First-principles data

Task: estimate the hybrid DFT (HSE06) result for a neutral vacant zirconium site (Va_{Zr}) (site 1 of 2) in Zr₃N₂ (Immm, No. 71) (35-atom supercell).
Answer: electronic DOS in a window of about ±0.4 eV centered on the Fermi energy 0.343 states/eV per atom

Task: estimate the B3PW91 result for CaPd₃S₄ (Pm3̄n, No. 223) (remark: doubtful).
Answer: theoretical max. energy gap near E_F 0.390 eV and theoretical ε(lowest unoccupied) − ε(highest occupied) 0.390 eV

Q: What does WC give for the neutral tin self-interstitial (Snᵢ) in Pd₃Sn₂S₂ (I2₁3, No. 199) (relative to the pure elements, supercell of 28 atoms) (remark: doubtful: it includes the strain energy of another functional's geometry)?
A: The ΔE_f is 1.37 eV.

Task: estimate the hybrid DFT (HSE06) result for iron on the ruthenium site (Fe_{Ru}) in MgRuIn₂ (Cmcm, No. 63) (on 1 of 6 sublattice sites).
Answer: electronic DOS in a window of about ±0.4 eV centered on the Fermi energy 0.323 states/eV per atom, spin polarisation near the Fermi level 7.69 %, total spin magnetic moment of the cell 2.844 Bohr magnetons and maximum site-projected spin moment 3.267 Bohr magnetons

Task: estimate the DFT (PBEsol) result for CaGa4O7 (C2/c).
Answer: formation energy -2.14 eV atom⁻¹

As measured, MgSe (zinc blende, F-43m) has a band gap of 4.05 eV (300 K).
Task: estimate the DFT (r2SCAN) result for wurtzite magnesium selenide.
Answer: theoretical max. energy gap near E_F 3.353 eV and theoretical ε(lowest unoccupied) − ε(highest occupied) 3.353 eV

Q: What does PET-OMat-S (machine-learned potential) give for CoPtAl₆ (Cm, No. 8)?
A: The atomic volume is 15.3 Å³ per atom.

Q: What does hybrid DFT (HSE06) give for a (10-11) film of Ta6Al7 (about 13 Å thick)?
A: The workfunction is 3.99 eV.

Q: What does SevenNet-l3i5 (machine-learned potential) give for V₅WRu₄ (P4/mmm, No. 123)?
A: The G_VRH is 49.34 GPa, the E_VRH is 139.4 GPa, the elastic constant C11 is 339.1 GPa, the elastic constant C12 is 234.4 GPa, the elastic constant C13 is 231.7 GPa and the elastic constant C33 is 338.3 GPa.

Task: estimate the DFT (PBEsol) result for the NpAsS (100) surface (P4/nmm, No. 129) (7.6 Å thick).
Answer: workfunction 3.78 eV

Q: What does r²SCAN+D3(BJ) give for the Ca₂MgS₃ (100) surface (Immm, No. 71) (11.6 Å thick)?
A: The electron affinity χ is 2.43 eV.

Q: What does hybrid DFT (HSE06) give for CsFe₂S₃ (C2/m, No. 12)?
A: The theoretical max. energy gap near E_F is 2.423 eV, the theoretical ε(lowest unoccupied) − ε(highest occupied) is 2.423 eV and the maximum site-projected spin moment is 3.194 Bohr magnetons.

Q: What does PET-MAD-S 1.6 (machine-learned potential) give for Sc₄Hf₃TiIr₆ (Cm, No. 8)?
A: The formation energy is -1.00 eV atom⁻¹.

Task: estimate the DFT (r2SCAN) result for Ti₆Ge₂Si (P31m, No. 157).
Answer: electronic DOS in a window of about ±0.4 eV centered on the Fermi energy 0.631 states/eV per atom

Task: estimate the r²SCAN+D3(BJ)-ATM result for the La₂ScInO₆ (010) surface (P2₁/c, No. 14) (11.3 Å thick).
Answer: electron affinity χ 2.42 eV

Q: What does DFT (PBEsol) give for ordered Sc₂Te₀.₂₅S₀.₇₅ (I4mm, No. 107)?
A: The formation energy is -1.08 eV atom⁻¹.

Q: What does PET-MAD-S 1.6 (machine-learned potential) give for BaSrPt₂Al₁₂ (I4/mmm, No. 139)?
A: The bulk modulus K is 77 GPa.

Task: estimate the hybrid DFT (HSE06) result for copper(II) aluminate spinel.
Answer: maximum site-projected spin moment 0.652 Bohr magnetons

In the lab, LaCuO3 (R-3c) shows a volume of 11.54 Å³/atom (diffraction).
Task: estimate the LDA+U result for LaCuO3 (R-3c).
Answer: atomic volume 10.9 Å³ per atom

Q: What does hybrid DFT (HSE06) give for the V₇Co₆ (101̄1) surface (R3̄m, No. 166) (4.0 Å thick)?
A: The workfunction is 3.94 eV.

Task: estimate the r²SCAN+D3(BJ) result for the Mo₄AlS₈ (001) surface (I4̄m2, No. 119) (4.8 Å thick).
Answer: maximum site-projected spin moment 0.198 Bohr magnetons

Task: estimate the hybrid DFT (HSE06) result for the (110) surface of K3NbO2S2 (Fmm2) (10.3 Å film).
Answer: theoretical bandgap energy 3.68 eV

Q: What does DFT (r2SCAN) give for HfZrTi2Al3 (Amm2)?
A: The theoretical bandgap energy is 0.00 eV.

Q: What does DFT (r2SCAN) give for the (100) surface of CaPtZnAl2 (I4mm) (10.3 Å film)?
A: The workfunction is 4.02 eV.